Relaxed structures from a DFT study of Se on F's site in YOF (R-3m)

They can include metastable forms and reference structures, such as a clean host or a free molecule. Learned potentials proposed many of the starting structures, and made any amorphous part.

A periodic cell (F43O44SeY44, charge -1), relaxed in r2SCAN with forces of up to 0.24 eV/Å left:
132
Lattice="-1.8981 -1.0959 12.5995 -11.3886 2.1917 -6.2998 3.7962 -10.9587 -6.2998" pbc="T T T"
O -7.598 -8.763 -10.527
O -5.696 -7.661 -8.688
O -7.592 -4.311 -8.673
Y -7.599 -8.769 -8.314
Y -3.807 -8.774 -8.06
Y -5.714 -5.475 -8.06
F -7.591 -6.317 -7.134
F -1.928 -9.847 -6.979
F -3.829 -6.589 -6.991
F -9.479 -3.33 -6.965
Se -7.593 -8.757 -5.763
F -3.815 -8.77 -5.568
F -0.023 -8.749 -5.622
F -9.474 -5.488 -5.552
F -5.703 -5.484 -5.565
F -1.925 -5.469 -5.61
F -7.578 -2.197 -5.628
F -9.445 1.071 -5.619
Y -1.897 -9.851 -4.559
Y 1.862 -9.831 -4.631
Y -0.013 -6.555 -4.564
Y -9.49 -3.283 -4.558
Y -5.681 -3.285 -4.563
Y -7.567 -0.015 -4.585
Y -3.805 -6.578 -4.536
Y -5.625 -9.893 -4.429
Y -7.59 -6.489 -4.432
O -1.895 -7.665 -3.996
O 1.884 -7.641 -4.039
O -3.797 -4.38 -3.989
O -7.589 -4.3 -3.96
O -9.477 -1.099 -4.035
O -5.656 -1.112 -4.033
O -5.62 -7.622 -3.856
O 1.898 -9.845 -2.388
O -11.389 -0.003 -2.392
O -7.528 -0.029 -2.369
O -1.884 -9.848 -2.276
O 0.001 -6.569 -2.291
O -9.506 -3.269 -2.279
O -5.687 -3.28 -2.275
O -1.894 -3.3 -2.269
O -3.809 0.018 -2.271
O -5.655 -9.874 -2.205
O -3.744 -6.552 -2.234
O -7.592 -6.528 -2.206
Y 1.919 -7.662 -1.756
Y -9.486 -1.067 -1.758
Y -1.874 -7.668 -1.714
Y -9.518 -7.639 -1.682
Y -5.664 -7.649 -1.684
Y -3.788 -4.382 -1.718
Y 0.003 -4.399 -1.727
Y -7.598 -4.334 -1.699
Y -5.69 -1.091 -1.745
Y -1.932 -1.112 -1.698
F -9.291 0.998 -0.865
F -7.589 -8.757 -0.687
F -3.766 -8.76 -0.655
F 0.046 -8.779 -0.68
F -5.682 -5.46 -0.663
F -1.873 -5.474 -0.652
F -9.517 -5.433 -0.684
F -7.608 -2.159 -0.682
F -3.809 -2.202 -0.692
F -0.005 -2.212 -0.682
F 0.025 -10.972 0.728
F -5.678 -7.661 0.7
F -1.876 -7.672 0.697
F -9.5 -7.609 0.683
F -7.607 -4.364 0.674
F -3.795 -4.386 0.69
F 0.013 -4.394 0.684
F -5.697 -1.093 0.667
F -1.946 -1.115 0.663
F -9.492 -1.046 0.715
Y -3.78 -8.762 1.741
Y -7.563 -8.743 1.67
Y -5.695 -5.473 1.734
Y -1.899 -5.485 1.74
Y -9.499 -5.437 1.713
Y -7.596 -2.183 1.736
Y -3.822 -2.199 1.718
Y -0.001 -2.228 1.668
Y 0.014 -8.762 1.768
Y -11.395 -2.16 1.755
O -5.676 -9.861 2.263
O -1.896 -9.862 2.302
O -7.592 -6.553 2.262
O -3.795 -6.573 2.291
O -0.001 -6.561 2.306
O -5.727 -3.303 2.262
O -1.908 -3.293 2.265
O -9.493 -3.238 2.272
O -7.523 -0.03 2.342
O -3.808 0.004 2.268
O 1.824 -9.815 2.446
O -11.389 -0.072 2.445
O -3.864 -2.227 3.935
O -3.797 -8.752 4.007
O -5.686 -5.479 4.003
O -1.913 -5.477 4.009
O -7.58 -2.203 4.023
O -0.053 -8.724 4.065
O -11.391 -2.239 4.06
Y -1.914 -3.269 4.541
Y -3.781 -0.009 4.543
Y -1.919 -9.842 4.572
Y -3.804 -6.571 4.572
Y -0.017 -6.545 4.58
Y -9.486 -3.287 4.563
Y -5.7 -3.3 4.556
Y -11.381 -0.024 4.618
Y -7.551 -0.014 4.604
F -2.078 -1.197 5.412
F -0.029 -10.941 5.618
F -1.933 -7.643 5.643
F -7.596 -4.416 5.616
F -3.783 -4.375 5.619
F -0.015 -4.325 5.613
F -9.46 -1.115 5.614
F -5.664 -1.096 5.625
F -0.019 -6.535 6.983
F -5.688 -3.303 6.962
F -1.914 -3.25 7.027
F -7.569 -0.004 6.99
Y -3.805 -4.392 8.044
Y -5.69 -1.094 8.042
Y -1.967 -1.127 8.18
O -1.908 -5.47 8.598
O -3.865 -2.232 8.644
O -1.93 -1.107 10.399

A periodic cell (F43O44SeY44, charge +1), relaxed in r2SCAN:
132
Lattice="-1.8981 -1.0959 12.5995 -11.3886 2.1917 -6.2998 3.7962 -10.9587 -6.2998" pbc="T T T"
O -7.578 -8.735 -10.412
O -5.659 -7.677 -8.646
O -7.582 -4.32 -8.625
Y -7.575 -8.712 -8.237
Y -3.793 -8.799 -8.044
Y -5.71 -5.474 -8.037
F -7.658 -6.436 -7.228
F -3.848 -6.612 -6.951
F -9.501 -3.289 -6.972
F -1.915 -9.86 -6.949
F 0.001 -8.761 -5.61
F -1.936 -5.49 -5.606
F -9.502 -5.394 -5.578
F -7.577 -2.159 -5.631
F -9.459 1.104 -5.625
F -3.825 -8.841 -5.495
Se -7.058 -8.437 -5.487
F -5.806 -5.486 -5.519
Y 1.883 -9.83 -4.603
Y -3.785 -6.572 -4.617
Y -0.01 -6.563 -4.569
Y -9.54 -3.197 -4.559
Y -5.664 -3.248 -4.552
Y -7.552 0 -4.577
Y -1.847 -9.873 -4.547
Y -7.802 -6.239 -4.379
O -5.888 -7.776 -4.164
O -1.906 -7.662 -4.015
O 1.895 -7.639 -4.027
O -3.788 -4.4 -4.013
O -9.494 -1.06 -4.027
O -5.637 -1.094 -4.016
O -7.621 -4.161 -3.915
O 1.89 -9.851 -2.36
O -3.915 -6.65 -2.383
O -7.523 -0.032 -2.352
O -5.61 -9.885 -2.258
O -1.846 -9.845 -2.251
O -0.029 -6.564 -2.303
O -9.517 -3.256 -2.26
O -5.657 -3.276 -2.259
O -1.9 -3.296 -2.284
O -11.382 0.04 -2.337
O -3.777 0.018 -2.258
O -7.577 -6.49 -2.227
Y 1.893 -7.632 -1.773
Y -9.47 -1.073 -1.76
Y 0.048 -10.925 -1.704
Y -5.725 -7.696 -1.665
Y -1.913 -7.672 -1.745
Y -9.522 -7.638 -1.684
Y -3.803 -4.397 -1.739
Y -0.007 -4.391 -1.736
Y -5.659 -1.086 -1.722
Y -1.893 -1.103 -1.707
Y -7.585 -4.278 -1.644
F -9.311 0.935 -0.779
F -7.574 -8.756 -0.701
F -3.782 -8.753 -0.659
F 0.045 -8.736 -0.659
F -5.659 -5.48 -0.656
F -1.961 -5.519 -0.722
F -9.478 -5.428 -0.664
F -7.567 -2.165 -0.666
F -3.755 -2.208 -0.674
F 0.008 -2.188 -0.691
F 0.048 -10.96 0.709
F -5.682 -7.667 0.669
F -1.896 -7.662 0.691
F -9.471 -7.629 0.682
F -7.538 -4.372 0.716
F -3.779 -4.383 0.7
F -0.039 -4.374 0.663
F -9.422 -1.177 0.724
F -5.645 -1.133 0.681
F -1.894 -1.085 0.688
Y -7.549 -8.746 1.706
Y -9.48 -5.455 1.741
Y -1.91 -5.467 1.746
Y -0.002 -2.183 1.7
Y -3.777 -8.767 1.757
Y -0.039 -8.732 1.76
Y -5.657 -5.483 1.768
Y -7.505 -2.275 1.789
Y -11.384 -2.225 1.755
Y -3.757 -2.184 1.758
Y -9.301 0.744 1.87
O -5.666 -9.861 2.278
O -1.889 -9.854 2.314
O -7.572 -6.56 2.294
O -3.785 -6.584 2.309
O -0.014 -6.54 2.307
O -9.458 -3.268 2.303
O -5.616 -3.306 2.35
O -1.879 -3.282 2.299
O -3.781 -0.001 2.296
O 1.831 -9.775 2.379
O -11.352 -0.082 2.356
O -7.416 -0.134 2.386
O -3.796 -8.765 4.033
O -5.674 -5.492 4.04
O -1.901 -5.457 4.021
O -11.388 -2.223 4.042
O -0.03 -8.724 4.061
O -7.538 -2.242 4.074
O -3.714 -2.151 4.081
Y -1.904 -9.846 4.589
Y -3.787 -6.574 4.583
Y -0.007 -6.543 4.588
Y -9.471 -3.289 4.585
Y -5.635 -3.306 4.618
Y -1.852 -3.277 4.585
Y -11.372 -0.032 4.599
Y -7.497 -0.042 4.656
F 0.01 -10.939 5.618
F -1.918 -7.646 5.644
F -3.766 -4.394 5.64
F 0.006 -4.323 5.64
F -9.452 -1.081 5.61
F -7.555 -4.428 5.661
F -5.644 -1.09 5.652
F -1.633 -0.91 5.765
F 0.002 -6.552 6.989
F -5.648 -3.279 7.008
F -1.906 -3.225 7.002
F -7.551 0.001 7.007
Y -3.785 -4.367 8.049
Y -5.654 -1.086 8.067
Y -1.883 -1.079 8.132
O -1.905 -5.474 8.582
O -3.773 -2.18 8.64
O -1.87 -1.076 10.356

A periodic cell (F43O44SeY44, charge +3), relaxed in r2SCAN:
132
Lattice="-1.8981 -1.0959 12.5995 -11.3886 2.1917 -6.2998 3.7962 -10.9587 -6.2998" pbc="T T T"
O -7.583 -8.739 -10.334
O -5.687 -7.67 -8.573
O -7.579 -4.45 -8.512
Y -7.593 -8.751 -8.129
Y -3.777 -8.73 -8.022
Y -5.653 -5.481 -8.03
F -3.8 -6.595 -6.951
F -1.921 -9.824 -6.937
F -9.495 -3.333 -6.933
F -7.599 -6.747 -6.832
F 0.026 -8.785 -5.617
F -1.904 -5.526 -5.605
F -9.52 -5.448 -5.553
F -5.662 -5.439 -5.566
F -7.577 -2.065 -5.643
F -9.482 1.111 -5.64
F -3.904 -8.785 -5.514
Y -1.867 -9.885 -4.55
Y 1.888 -9.852 -4.563
Y -3.738 -6.554 -4.597
Y 0.01 -6.615 -4.558
Y -7.585 -6.065 -4.648
Y -9.557 -3.155 -4.567
Y -5.633 -3.139 -4.539
Y -7.604 0.048 -4.54
O -6.106 -7.748 -4.155
O -9.094 -7.713 -4.115
O -1.911 -7.681 -4.021
O 1.904 -7.672 -3.98
O -3.794 -4.397 -4.004
O -7.591 -4.071 -4.006
O -9.508 -1.036 -4.01
O -5.695 -1.004 -3.956
Se -7.609 -8.655 -3.488
O -5.731 -9.839 -2.385
O -3.908 -6.635 -2.379
O -1.892 -9.862 -2.274
O 1.898 -9.864 -2.293
O -0.02 -6.624 -2.274
O -7.572 -6.303 -2.312
O -1.899 -3.306 -2.265
O -9.526 -3.227 -2.279
O -5.645 -3.221 -2.27
O -11.405 0.011 -2.323
O -3.778 0.038 -2.254
O -7.644 0.054 -2.233
Y 0.009 -10.935 -1.715
Y -1.936 -7.688 -1.748
Y 1.876 -7.684 -1.732
Y -3.807 -4.37 -1.724
Y -0.023 -4.439 -1.72
Y -7.582 -4.222 -1.677
Y -9.527 -1.066 -1.73
Y -1.914 -1.107 -1.704
Y -5.691 -1.039 -1.68
Y -9.44 -7.579 -1.594
Y -5.736 -7.597 -1.606
F -3.848 -8.76 -0.698
F -5.657 -5.452 -0.655
F -1.963 -5.535 -0.714
F -3.766 -2.166 -0.668
F -0.002 -2.154 -0.718
F -7.552 -2.136 -0.665
F 0.009 -8.788 -0.647
F -7.587 -8.686 -0.577
F -9.479 -5.441 -0.647
F -9.732 1.152 -0.534
F -1.898 -7.687 0.68
F -9.498 -7.632 0.706
F -5.666 -7.638 0.697
F -7.549 -4.368 0.704
F -3.787 -4.364 0.693
F -0.041 -4.347 0.661
F -9.418 -1.21 0.67
F -5.662 -1.101 0.714
F -1.894 -1.069 0.693
F 0.109 -10.954 0.804
Y -0.067 -8.7 1.704
Y -1.921 -5.457 1.729
Y -11.371 -2.365 1.748
Y -0.021 -2.165 1.72
Y -9.373 0.793 1.673
Y -7.569 -8.755 1.755
Y -3.794 -8.753 1.752
Y -9.468 -5.507 1.781
Y -5.665 -5.466 1.767
Y -7.533 -2.271 1.792
Y -3.773 -2.181 1.761
O -5.686 -9.833 2.308
O -1.88 -9.825 2.303
O -7.567 -6.57 2.309
O -3.782 -6.572 2.305
O -0.025 -6.549 2.281
O -9.448 -3.352 2.348
O -1.9 -3.282 2.293
O -11.382 -0.277 2.253
O -7.533 -0.081 2.326
O -3.79 0.006 2.323
O -5.634 -3.29 2.351
O 0.121 -8.794 3.937
O -3.78 -8.771 4.022
O -5.682 -5.489 4.031
O -1.889 -5.478 4.009
O -11.384 -2.297 4.074
O -7.556 -2.208 4.068
O -3.732 -2.156 4.089
Y -1.865 -9.846 4.574
Y -3.775 -6.572 4.571
Y 0.013 -6.556 4.558
Y -9.455 -3.332 4.619
Y -5.652 -3.29 4.616
Y -1.873 -3.315 4.556
Y -11.38 -0.158 4.586
Y -7.566 -0.016 4.603
F 0.079 -10.939 5.601
F -1.85 -7.693 5.587
F -3.821 -4.423 5.629
F -0.011 -4.379 5.645
F -9.476 -1.027 5.579
F -7.566 -4.399 5.661
F -5.652 -1.043 5.667
F -1.657 -1.013 5.775
F 0.007 -6.638 6.983
F -1.974 -3.38 6.96
F -5.689 -3.243 7.015
F -7.587 0.026 6.999
Y -2.014 -1.391 7.967
Y -3.811 -4.453 8.056
Y -5.705 -1.052 8.067
O -1.916 -5.54 8.611
O -3.853 -2.259 8.629
O -1.842 -1.064 10.214

A periodic cell (F43O44SeY44, atomic moments summing to 0.8 μB), relaxed in r2SCAN with forces of up to 0.11 eV/Å left:
132
Lattice="-1.8981 -1.0959 12.5995 -11.3886 2.1917 -6.2998 3.7962 -10.9587 -6.2998" pbc="T T T"
O -7.606 -8.766 -10.517
O -5.706 -7.69 -8.682
O -7.598 -4.376 -8.618
Y -7.624 -8.764 -8.336
Y -3.803 -8.788 -8.075
Y -5.715 -5.504 -8.049
F -7.605 -6.553 -7.069
F -1.929 -9.856 -6.982
F -3.833 -6.606 -6.988
F -9.49 -3.281 -7.003
Se -7.597 -8.944 -5.703
F -9.463 1.084 -5.658
F -3.776 -8.769 -5.563
F -0.019 -8.75 -5.63
F -9.462 -5.48 -5.591
F -5.733 -5.505 -5.588
F -1.923 -5.473 -5.617
F -7.59 -2.209 -5.631
Y -1.867 -9.855 -4.565
Y 1.858 -9.832 -4.643
Y -0.005 -6.553 -4.572
Y -9.496 -3.282 -4.566
Y -5.695 -3.294 -4.572
Y -7.584 -0.018 -4.597
Y -3.789 -6.571 -4.546
Y -5.491 -9.874 -4.432
Y -7.597 -6.508 -4.443
O -1.884 -7.662 -3.999
O 1.885 -7.645 -4.043
O -3.807 -4.388 -4.004
O -7.601 -4.338 -3.973
O -9.488 -1.097 -4.046
O -5.682 -1.121 -4.039
O -5.622 -7.634 -3.893
O 1.884 -9.842 -2.398
O -11.383 0.006 -2.387
O -7.54 -0.032 -2.376
O -1.883 -9.847 -2.279
O -3.755 -6.561 -2.25
O 0.011 -6.566 -2.296
O -9.509 -3.268 -2.288
O -5.699 -3.289 -2.286
O -1.902 -3.306 -2.283
O -3.828 0.013 -2.274
O -5.638 -9.886 -2.232
O -7.598 -6.545 -2.236
Y 1.906 -7.674 -1.754
Y 0.003 -4.381 -1.752
Y -9.483 -1.067 -1.766
Y -1.874 -7.664 -1.723
Y -9.53 -7.634 -1.696
Y -5.661 -7.65 -1.698
Y -3.798 -4.39 -1.725
Y -7.607 -4.343 -1.708
Y -5.705 -1.1 -1.747
Y -1.961 -1.126 -1.689
F -9.254 0.983 -0.807
F -7.592 -8.757 -0.716
F -3.771 -8.765 -0.665
F 0.038 -8.78 -0.681
F -5.695 -5.473 -0.675
F -1.876 -5.474 -0.672
F -9.517 -5.447 -0.687
F -7.614 -2.171 -0.683
F -3.816 -2.214 -0.698
F -0.004 -2.207 -0.7
F -0.005 -10.976 0.714
F -5.69 -7.668 0.683
F -1.887 -7.668 0.688
F -9.499 -7.628 0.666
F -7.612 -4.381 0.675
F -3.803 -4.394 0.681
F 0.005 -4.392 0.669
F -9.474 -1.065 0.741
F -5.697 -1.109 0.663
F -1.945 -1.117 0.655
Y -7.566 -8.752 1.666
Y -3.792 -8.764 1.734
Y -9.503 -5.46 1.723
Y -5.703 -5.488 1.733
Y -1.907 -5.48 1.73
Y -11.394 -2.155 1.707
Y -7.593 -2.213 1.735
Y -3.829 -2.212 1.715
Y -0.006 -2.232 1.661
Y -0.01 -8.747 1.753
O -5.687 -9.866 2.253
O -1.906 -9.863 2.29
O -7.603 -6.572 2.269
O -3.799 -6.578 2.283
O -0.004 -6.562 2.289
O -9.509 -3.273 2.283
O -5.729 -3.32 2.266
O -1.91 -3.291 2.262
O -7.485 -0.052 2.344
O -3.802 -0.005 2.258
O -11.393 0.06 2.307
O 1.815 -9.816 2.404
O -3.872 -2.23 3.936
O -3.804 -8.758 4.002
O -0.051 -8.728 4.045
O -5.705 -5.503 4.007
O -1.912 -5.473 4.003
O -7.595 -2.217 4.021
O -11.393 -2.149 3.98
Y -1.922 -3.265 4.532
Y -3.796 -0.014 4.524
Y -1.926 -9.847 4.561
Y -3.806 -6.575 4.561
Y -0.019 -6.546 4.569
Y -9.5 -3.289 4.554
Y -5.709 -3.318 4.557
Y -11.386 0.018 4.585
Y -7.537 -0.032 4.613
F -2.071 -1.167 5.381
F -0.034 -10.945 5.605
F -1.929 -7.647 5.631
F -7.61 -4.424 5.609
F -3.79 -4.381 5.611
F -0.019 -4.311 5.61
F -9.484 -1.121 5.602
F -5.673 -1.104 5.62
F -0.014 -6.526 6.97
F -5.705 -3.309 6.958
F -1.941 -3.222 7.024
F -7.586 -0.011 6.98
Y -3.819 -4.399 8.03
Y -5.735 -1.099 8.039
Y -2.103 -1.101 8.185
O -1.901 -5.46 8.575
O -3.912 -2.24 8.645
O -1.956 -1.112 10.373

A periodic cell (F43O44SeY44, charge +2, atomic moments summing to 0.8 μB), relaxed in r2SCAN with forces of up to 0.15 eV/Å left:
132
Lattice="-1.8981 -1.0959 12.5995 -11.3886 2.1917 -6.2998 3.7962 -10.9587 -6.2998" pbc="T T T"
O -7.585 -8.765 -10.359
O -7.586 -4.366 -8.605
O -5.793 -7.75 -8.318
Y -7.748 -8.851 -8.188
Y -3.692 -8.841 -8.023
Y -5.695 -5.378 -8.017
F -1.868 -9.892 -6.987
F -3.678 -6.532 -7.017
F -7.768 -6.393 -6.966
F -9.498 -3.278 -7
Se -5.97 -7.845 -6.18
F -0.003 -8.781 -5.608
F -1.873 -5.487 -5.591
F -9.561 -5.411 -5.552
F -7.597 -2.182 -5.606
F -9.483 1.091 -5.631
F -3.678 -8.889 -5.528
F -5.735 -5.342 -5.521
Y 1.866 -9.851 -4.607
Y 0.002 -6.574 -4.572
Y -3.72 -6.548 -4.591
Y -9.539 -3.256 -4.562
Y -7.596 -0.012 -4.561
Y -1.857 -9.898 -4.538
Y -7.747 -6.369 -4.491
Y -5.686 -3.25 -4.536
O -5.837 -7.767 -4.175
O -1.887 -7.67 -4
O 1.895 -7.669 -4.019
O -3.774 -4.403 -3.997
O -9.507 -1.091 -4.013
O -5.686 -1.09 -3.998
O -7.635 -4.291 -3.947
O -3.875 -6.637 -2.357
O -5.666 -9.875 -2.288
O -1.886 -9.868 -2.269
O 1.859 -9.864 -2.334
O -7.577 -6.562 -2.293
O -0.025 -6.569 -2.299
O -9.516 -3.304 -2.278
O -5.681 -3.298 -2.272
O -1.903 -3.309 -2.277
O -11.419 -0.03 -2.331
O -7.556 -0.033 -2.313
O -3.787 -0.015 -2.274
Y 1.861 -7.639 -1.765
Y -9.488 -1.142 -1.756
Y -9.492 -7.686 -1.733
Y -5.707 -7.692 -1.689
Y -1.912 -7.679 -1.737
Y -7.594 -4.354 -1.681
Y -3.805 -4.408 -1.728
Y -0.008 -4.387 -1.746
Y -5.674 -1.115 -1.711
Y -1.917 -1.127 -1.701
F -7.589 -8.774 -0.678
F -3.802 -8.773 -0.676
F 0.014 -8.76 -0.682
F -9.474 -5.488 -0.681
F -5.693 -5.506 -0.675
F -1.945 -5.522 -0.707
F -7.594 -2.216 -0.671
F -3.785 -2.221 -0.664
F 0.006 -2.206 -0.687
F -9.378 0.828 -0.645
F -0.007 -10.985 0.691
F -9.479 -7.672 0.669
F -5.705 -7.692 0.664
F -1.909 -7.695 0.687
F -7.569 -4.434 0.732
F -3.809 -4.416 0.693
F -0.03 -4.4 0.669
F -5.689 -1.124 0.694
F -1.895 -1.104 0.691
F -9.457 -1.207 0.763
Y -7.6 -8.783 1.68
Y -3.792 -8.781 1.745
Y -0.028 -8.77 1.72
Y -9.491 -5.493 1.742
Y -1.913 -5.5 1.73
Y -11.39 -2.225 1.722
Y -0.02 -2.232 1.695
Y -5.675 -5.497 1.755
Y -7.554 -2.268 1.772
Y -3.785 -2.208 1.75
Y -9.379 0.84 1.811
O 1.947 -9.9 2.228
O -11.391 0.051 2.23
O -1.895 -9.876 2.291
O -5.753 -9.833 2.347
O -3.804 -6.604 2.301
O -0.033 -6.58 2.303
O -9.491 -3.319 2.307
O -5.652 -3.31 2.326
O -1.91 -3.316 2.285
O -3.787 -0.024 2.297
O -7.581 -6.661 2.351
O -7.521 -0.099 2.361
O -3.769 -8.807 4.003
O 0.035 -8.794 3.985
O -5.697 -5.471 4.013
O -1.898 -5.494 4.012
O -11.391 -2.164 3.985
O -7.577 -2.229 4.041
O -3.747 -2.173 4.07
Y -1.872 -9.881 4.563
Y -3.781 -6.59 4.563
Y -0.002 -6.598 4.566
Y -9.496 -3.282 4.572
Y -5.667 -3.292 4.597
Y -1.897 -3.341 4.573
Y -11.398 -0.011 4.567
Y -7.561 -0.04 4.625
Y -3.81 0.01 4.585
F 0.007 -10.96 5.617
F -1.888 -7.696 5.604
F -7.587 -4.379 5.623
F -3.799 -4.419 5.619
F 0.002 -4.371 5.622
F -9.489 -1.093 5.612
F -5.706 -1.096 5.643
F -1.733 -0.998 5.763
F 0.004 -6.579 6.98
F -5.687 -3.298 7.005
F -1.928 -3.288 6.986
F -7.626 0.01 7.024
Y -3.795 -4.398 8.046
Y -1.983 -1.154 8.086
Y -5.704 -1.106 8.056
O -1.893 -5.485 8.589
O -3.818 -2.215 8.625
O -1.908 -1.11 10.332

A periodic cell (F43O44SeY44, charge +5), relaxed in r2SCAN:
132
Lattice="-1.8981 -1.0959 12.5995 -11.3886 2.1917 -6.2998 3.7962 -10.9587 -6.2998" pbc="T T T"
O -7.615 -8.759 -10.329
O -5.708 -7.679 -8.586
O -7.591 -4.397 -8.557
Y -7.615 -8.778 -8.137
Y -5.657 -5.47 -8.078
Y -3.819 -8.753 -8.017
F -7.602 -6.637 -7.029
F -3.806 -6.595 -6.962
F -9.495 -3.271 -6.978
F -1.953 -9.834 -6.939
F -9.504 1.137 -5.655
F -0.006 -8.775 -5.604
F -9.57 -5.473 -5.612
F -5.636 -5.497 -5.581
F -1.878 -5.512 -5.625
F -7.595 -2.129 -5.612
F -3.886 -8.752 -5.485
Y -7.607 -6.09 -4.93
Y 0.034 -6.583 -4.591
Y -3.665 -6.541 -4.634
Y -9.567 -3.167 -4.579
Y -1.854 -9.881 -4.549
Y 1.847 -9.874 -4.523
O -8.908 -7.954 -4.453
O -6.303 -7.974 -4.486
Y -5.652 -3.173 -4.55
Y -7.62 0.031 -4.548
O -1.875 -7.659 -4.023
O 1.899 -7.661 -4.013
O -3.798 -4.41 -4.011
O -7.612 -4.239 -3.978
O -9.533 -1.049 -4.027
O -5.723 -1.048 -3.961
Se -7.592 -8.445 -3.405
O -7.576 -6.854 -2.569
O -5.643 -9.751 -2.359
O -3.926 -6.683 -2.404
O -1.898 -9.853 -2.281
O 1.876 -9.857 -2.285
O -0.006 -6.573 -2.304
O -5.689 -3.263 -2.279
O -1.913 -3.325 -2.284
O -9.514 -3.246 -2.294
O -11.427 0.005 -2.337
O -3.82 0.027 -2.255
O -7.657 0.027 -2.244
Y -1.878 -7.675 -1.767
Y 1.862 -7.652 -1.791
Y -0.009 -4.388 -1.752
Y -9.549 -1.067 -1.754
Y -3.817 -4.391 -1.744
Y -7.601 -4.212 -1.69
Y -5.721 -1.057 -1.686
Y -1.972 -1.142 -1.706
Y -9.676 -7.711 -1.414
Y -5.514 -7.723 -1.403
F -5.847 -5.561 -0.767
F -9.336 -5.545 -0.771
F -0.025 -8.767 -0.677
F -1.975 -5.535 -0.743
F -7.594 -2.189 -0.687
F -3.798 -2.214 -0.694
F -0.006 -2.126 -0.745
F -3.748 -8.78 -0.609
F -7.597 -8.68 -0.639
F -9.674 1.137 -0.581
F -3.873 -4.428 0.633
F -0.048 -4.355 0.638
F -1.914 -7.663 0.692
F -7.579 -4.366 0.694
F -9.453 -1.187 0.679
F -5.681 -1.118 0.687
F -1.924 -1.09 0.68
F 0.069 -10.908 0.829
F -9.531 -7.659 0.765
F -5.666 -7.675 0.775
Y -9.29 0.808 1.641
Y -0.154 -8.693 1.669
Y -1.94 -5.463 1.711
Y -11.375 -2.252 1.711
Y -3.807 -2.191 1.749
Y -0.052 -2.178 1.696
Y -7.597 -8.778 1.781
Y -3.811 -8.774 1.809
Y -9.472 -5.463 1.784
Y -5.684 -5.463 1.779
Y -7.533 -2.274 1.784
O -11.396 0.129 2.173
O -5.709 -9.857 2.323
O -1.923 -9.835 2.315
O -7.585 -6.573 2.29
O -3.796 -6.578 2.307
O -0.023 -6.555 2.273
O -9.484 -3.293 2.335
O -5.662 -3.303 2.343
O -1.934 -3.297 2.267
O -7.502 -0.103 2.331
O -3.808 -0.011 2.324
O 0.119 -8.84 3.904
O -5.683 -5.487 4.024
O -1.887 -5.483 3.997
O -11.396 -2.126 3.974
O -3.811 -8.771 4.051
O -7.567 -2.217 4.073
O -3.766 -2.173 4.067
Y 0 -6.552 4.534
Y -1.9 -3.31 4.537
Y -1.934 -9.86 4.584
Y -3.776 -6.565 4.561
Y -9.483 -3.284 4.599
Y -5.664 -3.301 4.619
Y -11.398 -0.032 4.599
Y -7.535 -0.041 4.611
Y -3.8 0.006 4.581
F -1.817 -7.696 5.577
F -3.805 -4.409 5.636
F -0.015 -4.367 5.62
F -9.511 -1.018 5.569
F -0.05 -10.963 5.674
F -7.608 -4.429 5.66
F -5.652 -1.049 5.678
F -1.759 -1.036 5.724
F 0.086 -6.591 6.943
F -1.937 -3.355 6.985
F -5.725 -3.271 7.006
F -7.616 -0.002 7.005
Y -2.118 -1.361 7.942
Y -3.821 -4.452 8.036
Y -5.756 -1.073 8.069
O -1.875 -5.498 8.573
O -3.907 -2.28 8.621
O -1.961 -0.987 10.246
